{"compound": "RuCoPtSi6", "space_group": "Imm2, No. 44", "system": "(100) in-plane biaxial strain of -0.5%", "method": "WC", "calculated band-gap energy [eV]": 0.00}
{"compound": "Rb3As5O9", "space_group": "P31m, No. 157", "method": "DFT (LDA)", "calculated band-gap energy [eV]": 2.83}
{"compound": "CdHgZnSe3", "space_group": "C222, No. 21", "method": "DFT-PBEsol", "remark": "doubtful: the gap is so narrow that the bands may be crossed or inverted", "calculated band-gap energy [eV]": 0.06}
{"compound": "VReSTe3", "space_group": "P3m1, No. 156", "method": "r²SCAN+D3(BJ)", "calculated band-gap energy [eV]": 0.00}
{"compound": "Sc8InGaAl2N12", "space_group": "P-1", "system": "-4.5% biaxial strain in the (001) plane", "method": "DFT-PBE", "calculated band-gap energy [eV]": 0.52}
{"compound": "Zr3TiO8", "space_group": "Amm2, No. 38", "method": "DFT-HSE06", "calculated band-gap energy [eV]": 4.33}
{"compound": "CuAu-ordered Ga2PAs", "expt.": "Ga2PAs (alloy, F-43m): band gap 2.0 eV (300 K)", "method": "DFT-HSE06", "calculated band-gap energy [eV]": 1.90}
{"compound": "LiGaSSe", "system": "two-dimensional structure", "method": "DFT-PBEsol", "calculated band-gap energy [eV]": 0.49}
{"compound": "sigma-Ta2Al", "space_group": "P42/mnm", "system": "at 10 GPa", "expt.": "Ta2Al (P42/mnm) at ambient pressure: band gap 0 eV (metallic, no gap)", "method": "DFT-PBE", "calculated band-gap energy [eV]": 0.00}
{"compound": "alpha-ThSi2-type LaSi2", "space_group": "I4_1/amd, No. 141", "system": "shear strain of +2.25% between the [110] and [001] directions", "expt.": "unstrained LaSi2 (tetragonal, I41/amd): band gap 0 eV (a metal, no gap)", "method": "DFT-r2SCAN", "calculated band-gap energy [eV]": 0.00}
{"compound": "SnZnS2", "space_group": "Pm, No. 6", "system": "+1% [100] uniaxial strain", "method": "rVV10", "calculated band-gap energy [eV]": 0.00}
{"compound": "ZnSnO2", "space_group": "P4/nmm, No. 129", "method": "LDA (VWN)", "calculated band-gap energy [eV]": 1.30}
{"compound": "BN", "space_group": "Fmm2, No. 42", "system": "(010) in-plane biaxial strain of +2.4%", "expt.": "unstrained BN (h-BN, P63/mmc): band gap 5.9 eV (approximate)", "method": "DFT (LDA)", "calculated band-gap energy [eV]": 2.84}
{"compound": "Mg2SiO4", "space_group": "P-3m1, No. 164", "system": "(10-10) in-plane biaxial strain of +3%", "expt.": "unstrained Mg2SiO4 (forsterite, Pnma): optical gap 7.5 eV (single crystal, onset of absorption, possibly excitonic, band gap may be higher, optical transmission)", "method": "DFT-PBE", "calculated band-gap energy [eV]": 4.45}
{"compound": "Sn4C3Ge", "space_group": "P3m1, No. 156", "method": "DFT-PBEsol", "calculated band-gap energy [eV]": 0.00}
{"compound": "rock salt GeSe", "space_group": "Fm-3m, No. 225", "system": "(001) in-plane biaxial strain of +3%, no out-of-plane cell relaxation", "expt.": "unstrained GeSe (Pnma): band gap 1.08 eV (powder, optical reflectance)", "method": "MS2", "calculated band-gap energy [eV]": 0.00}